crystal, symmetry, case, method, remark, result, experimental value
Sr₃Ga₂SnPb, #44, -, HSE06, -, formation energy -0.6 eV/atom, -
InGa5P3Sb3, P3m1, -1% biaxial strain in the (11-20) plane, PBEsol, -, volume 25 Å³/atom, -
beta′-MoO₃, -, +6.75% [010]/[001] shear strain, HSE06, -, theoretical smallest direct gap 2.899 eV, "MoO3 (orthorhombic alpha-MoO3, Pnma): smallest direct gap 3.2 eV (nanostructure, diffuse reflectance spectroscopy)"
HfGe, #225, -, r2SCAN, doubtful: two programs disagree under PBEsol, resistivity at 300 K 24 μΩ cm, "HfGe (Pnma): resistivity 160 μΩ cm (polycrystal, 293 K, four-probe)"
ordered Ta₀.₅Nb₀.₅CoSi, #115, -0.75% biaxial strain parallel to (001), DD-r²SCANH+SOC, "doubtful: the step to a band edge, which was taken from another method's bands, may not hold here", theoretical band gap 1.4 eV, -
YZr₄O₉, #1, -, PET-OMat-S (machine-learned potential), -, lowest optical phonon at the zone centre (negative if imaginary) 96.38 cm⁻¹, -
Mg₆Ga₂N, #225, -, WC, -, volume 18 Å³/atom, -
BaSb₂O₆, #162, -, PET-OMat-S (machine-learned potential), -, mean lattice thermal conductivity at 300 K 6.706 W/(m K); lattice thermal conductivity across the c axis at 300 K 8.256 W/(m K); lattice thermal conductivity along the c axis at 300 K 3.607 W/(m K); mean lattice thermal conductivity at 300 K with a single isotope of each element 6.750 W/(m K), -
CoSnSi, #216, lattice parameters set to CoAlSi values, r²SCAN+rVV10, -, "density of states within about 0.2 eV of the Fermi level 0.319 states/eV per atom; mean Fermi velocity 8.293 10⁵ m/s; largest spin moment on one atom 0.000 μB; Drude plasma energy (mean over directions) 6.640 eV; resistivity times mean free path, ρλ (mean over directions) 9.550 10⁻¹⁶ Ω m²", -
ordered Mg₀.₂₅Zn₀.₇₅Se₀.₇₅Te₀.₂₅, #156, -1% biaxial strain parallel to (112̄0), PBEsol, without LO-TO splitting, highest zone-center phonon 307 cm-1, -
Zr3V3C5N, P4/mmm, on the lattice of Ti3V3C5N, HSE06, -, density of states within about 0.4 eV of the Fermi level 0.316 states/eV per atom, -
ordered TiPtSn₀.₂₅Si₀.₇₅, #121, -, r2SCAN, -, volume 18 Å³/atom, -
NbAsP, #12, -, PBEsol, -, formation energy -0.7 eV/atom, -
tetrataenite (NiFe), -, +1% biaxial strain parallel to (110), LDA+SOC, -, magnetic moment 1.6 μB/atom, "unstrained Fe0.5Ni0.5 (alloy, Fm-3m): saturation moment per atom 1.65 μB (magnetisation)"
SnO2, I-4, -, r2SCAN, -, formation energy -1.4 eV/atom, "SnO2 (rutile, P42/mnm): formation enthalpy -138.8 kcal/mol"
SrAlInSnO6, R3, +1% biaxial strain in the (11-20) plane, r2SCAN, -, "energy relative to the unstrained cell 1.859 meV/atom; mean in-plane stress, positive in tension 2.030 GPa", -
TaRuSb, F-43m, -, PET-OMAD-S (machine-learned potential), -, volume 19 Å³/atom, -
MnFePt, #44, lattice parameters set to MnFeNi values, SevenNet-0 (machine-learned potential), -, lowest optical phonon at the zone centre (negative if imaginary) 134.0 cm⁻¹, -
NbPt₂, #71, -, PBEsol+SOC, -, density of states within about 0.2 eV of the Fermi level 0.551 states/eV per atom, -
HgBe₃S₂Se₂, #25, -1.6% biaxial strain parallel to (001), r2SCAN, -, lattice constant a 3.588 Å; lattice constant b 3.622 Å; lattice constant c 11.06 Å; density 5.197 g/cm³; mean distance to the nearest neighbour 2.207 Å; shortest distance from Se to its first shell of neighbours 2.209 Å, -
GaAl₅As₆, #25, -, r2SCAN, without LO-TO splitting, highest zone-center phonon 388 cm-1, -
Hf₂ZrSnSe₈, #12, -, r2SCAN, -, density of states within about 0.4 eV of the Fermi level 0.166 states/eV per atom, -
MgGa₂Se₃Te, #1, under uniaxial strain of +0.75% in the [010] direction, vdW-DF2, -, theoretical smallest direct gap 0.997 eV, -
RuAl, #131, -, PET-OMAD-S (machine-learned potential), -, volume 14 Å³/atom, RuAl (Pm-3m): volume 13.39 Å³/atom (diffraction)